Crystal; Symmetry; Functional; Atomic volume [Å³/atom]; experiment
MnGa4N5; I-4; PBE; 11.8; -
Mg(PO₂F₂)₂·2H₂O; P-1; HSE06+D3; 11.0; -
SrNiSi2; Cmcm; r2SCAN; 18.2; -
Li₅Ca₃MnN₆; R3; r2SCAN; 11.7; -
LiNbB₂H; Pmmn; r2SCAN; 9.6; -
K2LaClF4; P4/mmm; r2SCAN; 19.9; -
lithium aluminum hexafluoride; P2₁/c; r2SCAN; 9.1; -
Ce₂Ni₂Zn; Immm; r2SCAN; 18.7; -
Cs2Th2O5; C2/m; r2SCAN+rVV10; 21.7; -
γ''-NbNi3; I4/mmm; PBE; 12.4; volume 12.14 Å³/atom (diffraction)
K2LiCrBr6; P-3m1; r2SCAN+rVV10; 28.3; -
NaNb(BO₃)₂; R-3c; r2SCAN; 11.2; -
Cs4RaNp3O12; Amm2; r2SCAN+rVV10; 19.3; -
Ce2Al9C8; R3m; r2SCAN; 12.5; -
ZnB₂S₄; I-4; r2SCAN; 15.7; -
cubic perovskite LiEuH₃; -; r2SCAN; 10.3; volume 10.87 Å³/atom (diffraction)
Ca₂Os₉B₆; P6/mmm; PBE; 14.2; -
NiVF₈; P2/c; r2SCAN+U; 12.5; -
rhenium nitride tetrachloride; I4; r2SCAN+U+rVV10; 22.5; -
BaAlH₃; Cmcm; r2SCAN; 17.1; -
Fe2BrF5; Imm2; r2SCAN+rVV10; 14.6; -
MnP-type platinum monogermanide; Pnma; r2SCAN; 16.4; volume 16.14 Å³/atom (diffraction)
TlAlCrF7; Pc; r2SCAN+rVV10; 12.7; -
Rb₃Au₇; Cmmm; r2SCAN; 27.6; volume 26.89 Å³/atom (diffraction)
Na₃Zn₂SbO₆; C2/m; r2SCAN; 11.1; -
Mg₂SeS; R-3m; r2SCAN; 19.0; -
Cu₇PbSn; P4/nmm; PBE; 16.1; -
CsCu₂VSe₄; Pma2; r2SCAN; 30.1; -
CdCo2O4; Fd-3m; r2SCAN; 10.4; -
Ti₂OsIrCu₂; P4mm; PBE; 14.1; -
chloryl fluoride; Cc; r2SCAN; 16.8; -
CoTcF₆; R-3; r2SCAN; 12.7; -